First-principles data

TiRuNi₃Al₃ (Amm2, no. 38)
functional: PBEsol
cell volume per atom: 12.5 Å³/atom

AgTaI₆ (C2/m, no. 12)
functional: r2SCAN+D3(BJ)
cell volume per atom: 37.0 Å³/atom

Zr₆GeBi₂ (P6̄2m, no. 189), P6̄2m ordered phase, 50% dissimilar pairs
functional: r2SCAN
cell volume per atom: 22.7 Å³/atom

Pd₂In₃ (P3̄m1, no. 164)
functional: r2SCAN
cell volume per atom: 20.1 Å³/atom

ZnSnP14 (Pnma), -1.5% uniaxial strain along [010]
functional: PBEsol
cell volume per atom: 19.2 Å³/atom

Zr₂IrCo (R3̄m, no. 166)
functional: PBEsol
cell volume per atom: 16.7 Å³/atom

E-phase TiNiSi, -1% strain applied along the [100] axis
functional: r2SCAN
cell volume per atom: 12.9 Å³/atom
experiment: unstrained TiNiSi (Pnma): volume 13.19 Å³/atom (diffraction)

Sc₄RuIr (I422, no. 97), under 4 GPa
functional: HSEsol
cell volume per atom: 18.9 Å³/atom

cubic K₂SiF₆ (Fm3̄m, no. 225)
functional: PET-MAD-S 1.6 (machine-learned potential)
cell volume per atom: 14.5 Å³/atom
experiment: volume 14.99 Å³/atom (diffraction)

Pd3Co2In2 (C2/m), +3% biaxial strain in the (100) plane
functional: PBEsol
cell volume per atom: 15.1 Å³/atom

Li3AsSSe3 (Amm2), Cm order with 42% unlike pairs
functional: PBEsol
cell volume per atom: 22.8 Å³/atom

C₄H₆N₄O₃Se₂ (P1̄, no. 2)
functional: SevenNet-l3i5+D3(BJ) (machine-learned potential)
cell volume per atom: 11.7 Å³/atom